With GGA-PBEsol, we obtain for hexagonal Cd3 Ga3 Ge2 Pt1 (P-62m) (at p = 9 GPa) (remark: doubtful) an electronic density of states near the Fermi level (within about 0.2 eV) of 0.388 states/eV per atom.

In the lab, unstrained KNbO3 (P4mm) shows a volume of 12.98 Å³/atom (diffraction). With SCAN+rVV10, we obtain for rhombohedral KNbO3 (biaxially strained by -4.5% in the (11-20) plane) a mean atomic volume of 12.1 A^3/atom.

Calculations on Nb3B4 (Immm) (+2% biaxial strain in the (100) plane) with DFT-LDA yield an electronic density of states near the Fermi level (within about 0.2 eV) of 0.300 states/eV per atom, a strain energy per atom of 15.47 meV atom⁻¹ and a mean in-plane stress (negative in compression) of 11.66 GPa.

Calculations on YCo (Cmcm) with WC yield an electronic density of states near the Fermi level (within about 0.2 eV) of 0.954 states/eV per atom and an average Fermi velocity of 1.738 10⁵ m/s.

Calculations on tetragonal Ba1 Bi1 Cd1 F1 (P4/nmm) with B3PW91 yield a calculated bandgap of 1.20 eV.

Calculations on trigonal Au1 Sb2 Te4 (P3m1) with r²SCAN yield a calculated bandgap of 0.00 eV.

Calculations on trigonal F6 Li2 W1 (P-31m) (ordered P-31m structure with 33% unlike-atom pairs) with r²SCAN (remark: doubtful: the average over energy may be far from the value at the Fermi level itself, and can even change the other way) yield an electronic density of states near the Fermi level (within about 0.4 eV) of 0.583 states/eV per atom.

Calculations on PSF3 (Pmn21) (at 4 GPa) with DD-r²SCANH yield a calculated direct gap E_g,dir of 8.500 eV.

With r²SCAN+rVV10, we obtain for NbPt4S6Se4 (P3m1) (+1.6% uniaxial strain along [11-20]) a unit-cell parameter a of 3.584 Å, a cell parameter along the c axis of 27.01 Å, a crystallographic density D_x of 7.561 g/cm^3, a mean NN distance of 2.450 Å, a minimum first-shell distance around S of 2.393 Å and a maximum distance from S to its first-shell neighbors of 2.515 Å.

Calculations on beta-MnO2 (P42/mnm) (+0.75% biaxial strain in the (001) plane) with HISS yield a magnetic moment of 0.00 μ_B/atom.

Calculations on rhombohedral Ir1 La6 O12 (R-3) (biaxially strained by +3% in the (0001) plane) with r²SCAN (remark: doubtful: two programs disagree under PBEsol) yield a reflectance (589 nm) of 22.57 % and an imaginary part of the refractive index at 589 nm of 0.850.

With HISS, we obtain for Ta3CrAl2C2 (P3m1) (+3% biaxial strain in the (0001) plane) a calculated bandgap of 0.00 eV.